[PBE] IrCo₃ intermetallic (Cmc2₁), +1.6% biaxial strain in the (001) plane, other dimensions held (remark: doubtful): elastic strain energy = 9.028 meV/atom
[GFN1-xTB (tight binding)] indium aluminum phosphide In₅AlP₆ (P-4m2): average volume per atom = 25.6 A^3/atom
[MACE-MPA-0 (machine-learned potential)] CaBi₂ intermetallic (Cmcm): average volume per atom = 32.0 A^3/atom; vs experimental value: volume = 30.82 Å³/atom (diffraction)
[PET-OMAD-S (machine-learned potential)] CuGeN₄Sc₂ (P-6m2): average volume per atom = 12.0 A^3/atom
[revPBE] MgAl2TiO6 (R-3): orientationally averaged effective hole mass (harmonic average) = 0.949 m0
[SCAN] ordered In₀.₇₅Ga₀.₂₅P₀.₅As₀.₅ (Cm), -0.8% biaxial strain in the (010) plane: calculated bandgap = 0.30 eV
[rev-vdW-DF2] ordered W₀.₅Mo₀.₅PI (P-6m2): average volume per atom = 20.3 A^3/atom
[PET-OMat-S (machine-learned potential)] Ag₆InSn intermetallic (Pmm2) (remark: without LO-TO splitting): ω_max(Γ) = 168 cm^-1
[PBEsol] Al₃Ga₃N₅P (Cm): minimum first-shell coordination distance d_min of Al = 1.853 Å, maximum first-shell bond length around aluminum = 1.924 Å
[GFN1-xTB (tight binding)] PbSi5N8 (R-3m): average volume per atom = 9.8 A^3/atom
[PBE] cubic F₂Sr (Fm-3m), at 6 GPa: static εr = 6.4; vs experimental value: F2Sr (fluorite, Fm-3m) at ambient pressure: static permittivity = 6.3 (200 K)
[SevenNet-l3i5 (machine-learned potential)] LiBO2 (P21/c), -0.75% uniaxial strain along [001]: elastic strain energy = 0.072 meV/atom, σ_uniaxial (tensile > 0) = -0.307 GPa
[PET-OMat-S (machine-learned potential)] SnIn2Se4 (I-4m2): minimum optical phonon frequency ω_min at the Γ point (imaginary modes negative) = -72.98 cm^-1
[PBEsol] ordered Ga₀.₅Al₀.₅N (P3m1), P3m1 order with 33% unlike pairs: formation energy per atom = -1.05 eV/atom
[PBEsol] Ca₂GeN₄Ti (I-4) (remark: doubtful: the cell's symmetry or starting geometry may have kept it from a lower structure): cell length a = 5.374 Å, unit-cell edge length c = 7.587 Å, calculated density = 3.891 g cm⁻³, ⟨dNN⟩ = 2.011 Å, minimum first-shell coordination distance d_min of Ge = 1.875 Å, maximum first-shell bond length around germanium = 1.875 Å
[HSE06@PBE] BiBrO₄SbY (I4/mmm), +1.5% biaxial strain in the (001) plane: calculated lowest direct band-gap energy E_dir = 2.467 eV
[HSE06] PbBiO2Cl (Cmcm), +6.75% shear strain between [010] and [001]: calculated bandgap = 3.08 eV; vs experimental value: PbBiO2Cl (Cmcm): optical gap = 2.45 eV (at an unstated temperature, by diffuse reflectance, on a powder)
[PET-OMat-S (machine-learned potential)] Sr2SmIn (Fm-3m) (remark: without LO-TO splitting): ω_max(Γ) = 105 cm^-1
[PBEsol] AlB₃N₄ (P3m1): calculated lowest direct band-gap energy E_dir = 4.767 eV
[PET-MAD-S 1.6 (machine-learned potential)] rock-salt InSe (Fm-3m): ΔE (vs. I4/mcm phase) = 5.09 meV/atom
[PBE0@PBE] ordered Hf₀.₅Zr₀.₅GeO₄ (I-4m2), -4.5% biaxial strain in the (001) plane, other dimensions held: calculated lowest direct band-gap energy E_dir = 7.348 eV
[PET-MAD-S 1.6 (machine-learned potential)] wurtzite ZnSe (P63mc), +2% biaxial strain in the (0001) plane: average volume per atom = 23.4 A^3/atom; vs experimental value: unstrained ZnSe (P63mc): volume = 22.39 Å³/atom (diffraction)
[PBE+D3(BJ)] CsSb₂Se₄ (P-1), +3% biaxial strain in the (001) plane: orientationally averaged effective hole mass (harmonic average) = 0.705 m0, elastic strain energy = 7.045 meV/atom, average in-plane stress (σxx + σyy)/2 (tensile > 0) = 1.191 GPa
[r2SCAN] CuSnPbBr6 (P312), at 8 GPa: average volume per atom = 25.7 A^3/atom